First-principles data

When rhombohedral AgSe2Sn in R-3m is calculated with r2SCAN+rVV10, at 300 K with vibrations, the mean atomic volume at T = 300 K (r²SCAN, lattice vibrations included) is 23.06 Å3/atom.

When zircon-type BNbO4 is calculated with first-order quasi-harmonic phonons in HSE06 (with r2SCAN's k-mesh correction), the V(300 K) from first-order QHA with HSE06 is 8.85 Å3/atom and the HSE06 share of the thermal expansion from γ > 0 modes offset by γ < 0 modes at 300 K is 2 %. Measurements on BNbO4 (I41/amd) find a volume of 8.81 Å³/atom (diffraction).

We ran r2SCAN+rVV10 on a hexagonal Hf5Sn3(10-12) slab in P6_3/mcm and found that its WF is 4.20 eV.

When orthorhombic CsDyTe3Zn in Cmcm is calculated with DFT (r2SCAN), the formation energy per atom is -1.32 eV/atom.